Computed values

WMoSi4 (C2/m), -2% uniaxial strain along [100] by DFT-PBEsol (remark: doubtful: the average over energy may be far from the value at the Fermi level itself, and can even change the other way) -> N(E) within ~0.2 eV of E_F 0.081 states/eV per atom
ZrGa3 (I4/mmm, No. 139) by DFT-PBEsol (remark: doubtful: it includes the strain energy of another functional's geometry) -> formation energy per atom -0.55 eV atom⁻¹
Sr6CN2Te (P4/mmm), at 6 GPa by DFT-PBEsol -> cell parameter a 4.836 Å, c 9.782 Å, mass density 5.033 g/cm³, ⟨d_NN⟩ 2.613 Å, smallest first-neighbour distance of strontium 2.413 Å, distance from strontium to the furthest atom in its first coordination sphere 2.479 Å
LuLaTe6 (Amm2, No. 38), -2.4% uniaxial strain along [100] by PBE+D3(BJ) -> cell parameter a 4.204 Å, unit cell dimension b 4.392 Å, c 25.56 Å, mass density 7.596 g/cm³, ⟨d_NN⟩ 3.097 Å, smallest first-neighbour distance of lutetium 3.123 Å
BeCd4Zn3O8 (Pm, No. 6) by MACE-MPA-0+D3(BJ) (machine-learned potential) -> formation energy per atom -1.44 eV atom⁻¹
Ru4GeSi (P-6m2) by DFT-PBE -> N(E) within ~0.2 eV of E_F 1.292 states/eV per atom, DOS spin polarization near E_F -34.31 %, maximum local spin moment 0.603 μB
CdHg2STe2 (P3m1) by MACE-MPA-0 (machine-learned potential) -> G_VRH 13.29 GPa, Hill-averaged Young's modulus 35.49 GPa, elastic stiffness constant C11 58.49 GPa, elastic stiffness constant C12 28.17 GPa, elastic stiffness constant C13 21.84 GPa, elastic stiffness constant C33 62.23 GPa
4H-tin(IV) sulfide (P6_3mc, No. 186), -1.6% biaxial strain in the (0001) plane by GW (G₀W₀@PBE) -> theoretical E_g 2.01 eV; vs experimental value: unstrained SnS2 (4-layer polytype, P63mc): band gap = 2.22 eV (optical absorption)